Calculated properties

[G₀W₀@r2SCAN] HfNCl (space group R-3m), start: r²SCAN: G0W0-corrected r2SCAN minimum direct band gap = 3.82 eV, direct QP gap minus fundamental QP gap (G_0W_0 from r2SCAN) = 0.30 eV [experimental value: smallest direct gap = 4.0 eV (powder, optical spectroscopy)]
[G₀W₀@r2SCAN] MgTa2S4 (space group Imm2, no. 44): G0W0-corrected r2SCAN minimum direct band gap = 0.96 eV, direct QP gap minus fundamental QP gap (G_0W_0 from r2SCAN) = 0.36 eV
[G₀W₀@r2SCAN] Sr4Ga5Al3O16 (space group P1, no. 1), start: r²SCAN: G0W0-corrected r2SCAN minimum direct band gap = 6.37 eV, direct QP gap minus fundamental QP gap (G_0W_0 from r2SCAN) = 0.00 eV
[G₀W₀@r2SCAN] SrMg2In2N4 (space group Cm, no. 8), start: r²SCAN: G0W0-corrected r2SCAN minimum direct band gap = 1.84 eV, direct QP gap minus fundamental QP gap (G_0W_0 from r2SCAN) = 0.00 eV
[G₀W₀@r2SCAN] tetragonal BiOCl (space group P4/nmm), start: r²SCAN: G0W0-corrected r2SCAN minimum direct band gap = 4.39 eV, direct QP gap minus fundamental QP gap (G_0W_0 from r2SCAN) = 0.36 eV [experimental value: smallest direct gap = 3.5 eV (298 K, optical absorption)]
[G₀W₀@r2SCAN] Ga3AsS3 (space group Pmn21, no. 31), start: r²SCAN: G0W0-corrected r2SCAN minimum direct band gap = 2.28 eV, direct QP gap minus fundamental QP gap (G_0W_0 from r2SCAN) = 0.00 eV
[G₀W₀@r2SCAN] ferroelectric LN (space group R3c, no. 161): G0W0-corrected r2SCAN minimum direct band gap = 5.44 eV, direct QP gap minus fundamental QP gap (G_0W_0 from r2SCAN) = 0.06 eV [experimental value: smallest direct gap = 3.9 eV (single crystal, 298 K, direct transition)]
[G₀W₀@r2SCAN] IrSCl (space group Pmmn), start: r²SCAN: G0W0-corrected r2SCAN minimum direct band gap = 1.09 eV, direct QP gap minus fundamental QP gap (G_0W_0 from r2SCAN) = 0.08 eV
[G₀W₀@r2SCAN] CsTa(PO4)2 (space group R-3, no. 148): G0W0-corrected r2SCAN minimum direct band gap = 6.89 eV, direct QP gap minus fundamental QP gap (G_0W_0 from r2SCAN) = 0.08 eV
[G₀W₀@r2SCAN] GeAs4Te7 (space group P-3m1, no. 164): G0W0-corrected r2SCAN minimum direct band gap = 0.34 eV
[G₀W₀@r2SCAN] CsBrF (space group I4/mmm, no. 139): G0W0-corrected r2SCAN minimum direct band gap = 5.61 eV, direct QP gap minus fundamental QP gap (G_0W_0 from r2SCAN) = 0.07 eV
[G₀W₀@r2SCAN] brownmillerite dicalcium aluminate: G0W0-corrected r2SCAN minimum direct band gap = 6.40 eV, direct QP gap minus fundamental QP gap (G_0W_0 from r2SCAN) = 0.00 eV